crystal & symmetry & case & functional & remark & result & expt. \\
\hline
scheelite-type calcium molybdenum oxide & I4$_1$/a & substitutional terbium impurity at the calcium site & r²SCAN with HSE06 band edges & further charges may be stable & emission linewidth at room temperature for hole capture by the 0 charge state 0.67 eV & - \\
(01$\bar{1}$2)-oriented Ba3 S6 Sc1 Y1 surface & R$\bar{3}$c & top layer half a layer of BaY, then S & r²SCAN+rVV10 & - & energy of occupied surface states above the valence band maximum 0.11 eV; depth of empty surface states below the conduction band minimum 0.39 eV; direction-averaged surface stress (tensile positive) 0.0 N/m & - \\
Sc2 Si4 W3 & Pnma & neutral silicon-site vacancy, Si-rich growth conditions, 4c site at fractional coordinates (0.3, 0.25, 0.14) & r2SCAN & - & formation energy without structural relaxation 3.02 eV; ΔM$_{net}$ 0.0 Bohr magnetons & - \\
SrCrP2O7 & P21/c & - & r²SCAN+U & - & volume per atom 12.9 Å3/atom & volume 12.87 Å³/atom (293 K, diffraction) \\
Ba1 P10 Si7 & P1 & substitutional lanthanum impurity at the barium site & r²SCAN with HSE06 band edges & - & (+/0) charge transition level above the VBM 1.35 eV; (+/0) charge transition level below the CBM 0.03 eV & - \\
FeSiO3 & C2/c & - & r²SCAN+U & - & computed smallest valence-to-conduction band separation at the same k-point 2.60 eV & - \\
(10$\bar{1}$0)-oriented ordered ZnTe$_{0.8}$Se$_{0.2}$ surface & P3m1 & top layer Zn$_5$Te$_5$, then Zn$_5$Te$_3$Se$_2$, from the bulk band edges & r²SCAN+rVV10 & - & conduction band minimum below the vacuum level 4.30 eV & - \\
(010)-oriented Ag1 O6 Si1 Te1 surface & C2/c & top layer Si, then 2 O and 2 O, from the bulk band edges & HSE06 & - & conduction band minimum below the vacuum level 5.08 eV & - \\
(101)-oriented Ge1 Hf1 Ni1 surface & Pnma & top layer Ge, then Hf & r2SCAN & - & electron work function 3.90 eV & - \\
cristobalite-type boron arsenate & - & hydrogen interstitial & HSE06 & further charges may be stable & (+/-) charge transition level above the VBM 4.38 eV; (+/-) charge transition level below the CBM 2.48 eV & - \\
HfZrO4 & - & Al migration by the interstitial mechanism, ordered ferroelectric, charge +3 & RPA+ on HSE06's orbitals & this method missed its lab check & diffusion barrier along [1 0 0] 2.22 eV & - \\
(110)-oriented Sm3 Tl5 surface & Cmcm & top layer Tl, then Sm & r2SCAN & - & specific surface energy 0.84 J m-2 & - \\
As$_{0.267}$Ga$_{0.733}$P & F$\bar{4}$3m & randomly substituted solid solution & r2SCAN & The cell didn't keep the structure that is given, since its atoms moved up to 0.9 Å from their sites and it was strained by 7%, so its values are those of a distorted form & average length of the gallium–phosphorus bonds in this structure 2.37 Å; average length of the arsenic–phosphorus bonds in this structure 2.54 Å & - \\
ordered Ga$_{0.25}$Al$_{1.75}$O$_3$ & R$\bar{3}$ & substitutional silicon impurity at the gallium site & r²SCAN with HSE06 band edges & - & number of unpaired electrons in the +1 charge state 0.00; number of unpaired electrons in the 0 charge state 1; number of unpaired electrons in the -1 charge state 0.00 & - \\
(110)-oriented Al2 Bi4 Sr3 surface & C2/c & top layer half a layer of Sr, then Bi, from the bulk band edges & HSE06 & - & ionization potential (IP) 3.02 eV & - \\
(103)-oriented Ca1 Ni5 Si2 surface & Immm & top layer Si, then 2 Ni & r2SCAN & - & direction-averaged surface stress (tensile positive) 1.5 N/m & - \\
(100)-oriented In3 O8 P2 surface & I$\bar{4}$3d & top layer 0.5 In (out of 3 In), then half a layer of O, P, 2 O, 2.5 In (out of 3 In) and 2 O & r2SCAN & - & shift of the outer In atoms toward the vacuum, relative to the slab midplane 0.32 Å & - \\
TlPt2Se3 & P-3m1 & O on Se's site & r²SCAN with HSE06 band edges & - & (0/-) charge transition level above the VBM 0.92 eV; (0/-) charge transition level below the CBM 0.07 eV; (-/2-) charge transition level above the VBM 0.94 eV; (-/2-) charge transition level below the CBM 0.05 eV & - \\
3C-carborundum & F$\bar{4}$3m & complex of carbon on the silicon site and a substitutional phosphorus impurity at the silicon site & HSE06 & - & complex binding energy (E$_F$ at the VBM, energy released on pairing) 0.00 eV; complex binding energy (E$_F$ at midgap, energy released on pairing) 0.00 eV; complex binding energy (E$_F$ at the CBM, energy released on pairing) 0.00 eV; complex binding energy (neutral pair from neutral constituents, energy released on pairing) 0.00 eV & - \\
Mg2Rh3Te & P-3m1 & (0001) surface, ending in half a plane of Te over Rh & r2SCAN & - & atom-projected moment m of the Rh atoms closest to the surface 0.00 Bohr magnetons & - \\
β-trisilicon tetranitride & P6$_3$/m & substitutional oxygen impurity at the nitrogen site, 2c site (1/3, 2/3, 0.25) & DD-RSH-CAM & - & (+/-) charge transition level above the VBM 4.68 eV; (+/-) charge transition level below the CBM 2.23 eV & - \\
arsenopyrite iron arsenide sulfide & - & arsenic-site vacancy & r²SCAN with HSE06 band edges & further charges may be stable & emission linewidth at room temperature for hole capture by the -1 charge state 0.26 eV & - \\
Al1 Cu1 Hg2 Te4 & Pmn2$_1$ & substitutional lithium impurity at the mercury site, in the growth limit that most favours this defect & r²SCAN+rVV10 with HSE06 band edges & - & midgap formation energy -0.01 eV & - \\
(001)-oriented Ge2 Sc7 Te2 surface & Imm2 & top layer 2 Sc, then Sc and, on the other side, top layer Te, then 2 Sc & r2SCAN & - & average surface formation energy 0.96 J m-2; mean tensile surface stress averaged over in-plane directions 1.5 N/m & - \\